Computed values

Be$_{4}$SiP$_{4}$ in P6$_{3}$mc
functional: r²SCAN
volume: 14.7 Å³ per atom

Y$_{2}$ScO$_{3}$N in R3m, (10-14) facet
functional: r²SCAN
remark: may be polar
surface energy: 1.34 J/m²

Th4FeC3 in Amm2
functional: r²SCAN
volume: 19.4 Å³ per atom

Cu$_{3}$AlO$_{6}$ in P2/m
functional: r²SCAN
remark: the magnetic order is undecided
magnetic moment: 0.05 μB per atom

Mn4Ni3Cu9 in P4/mmm
functional: r²SCAN
magnetic moment: 0.00 μB per atom

Cr$_{2}$SiO$_{4}$ in Fddd
functional: r2SCANh
calculated band gap: 3.54 eV

Mn2WO7 in P21
functional: r2SCAN+U+rVV10
density: 6.67 g/cm³
energy above competing phases: 34 meV/atom

Ca$_{2}$GaSnN$_{3}$ in Pnma
functional: r²SCAN
formation energy: -0.73 eV per atom

Sm$_{4}$EuNi$_{3}$C in Pmmm
functional: r²SCAN
formation energy: -0.20 eV per atom

Ru$_{3}$Si in P2$_{1}$/m
functional: r²SCAN
volume: 13.0 Å³ per atom

K$_{2}$SnO$_{3}$ in Pnma, gap: HSE06, wavelength: 589, thickness: 500
functional: r2SCAN with independent particles and HSE06's gap, at 589 nm
refractive index at 589 nm, if that lies below the direct gap: 1.74
birefringence at 589 nm, if that lies below the direct gap: 0.039

ScTa$_{3}$ in P6$_{3}$/mmc
functional: r²SCAN
formation energy: 0.28 eV per atom

Na$_{3}$Os$_{5}$Pb$_{2}$ in P-3m1
functional: r²SCAN
volume: 22.0 Å³ per atom

Y$_{2}$ZnGeO$_{6}$ in I4$_{1}$/a
functional: r²SCAN
calculated band gap: 3.51 eV

Ca$_{2}$Al$_{5}$F$_{19}$ in P-1
functional: r²SCAN
magnetic moment: 0.00 μB per atom

SrMg5Ge3 in P4/nmm
functional: r²SCAN
magnetic moment: 0.00 μB per atom

NiMoO$_{3}$ in R3c
functional: r2SCAN+U
formation energy: -1.64 eV per atom

corundum-type Ga$_{2}$O$_{3}$, no spin
functional: r²SCAN
volume: 9.6 Å³ per atom
experimental value: Ga2O3 (C2/m): volume 10.44 Å³/atom (273 K, diffraction)

CaRuInGe2 in Pnma
functional: r²SCAN
volume: 20.7 Å³ per atom

Pb$_{2}$ZrO$_{5}$ in P-1
functional: r2SCAN+rVV10
magnetic moment: 0.00 μB per atom

Ru$_{4}$As$_{3}$ in Pnma
functional: r²SCAN
volume: 15.3 Å³ per atom

Au$_{2}$Sc$_{2}$SnS$_{4}$ in Amm2
functional: r2SCAN+rVV10
formation energy: -1.27 eV per atom

LiMgZnCoMn$_{2}$O$_{8}$ in P4$_{3}$
functional: r2SCAN+U
shear modulus: 73 GPa
Young's modulus: 190 GPa

W$_{2}$MoN$_{5}$ in P6$_{3}$/mmc
functional: r²SCAN
volume: 13.0 Å³ per atom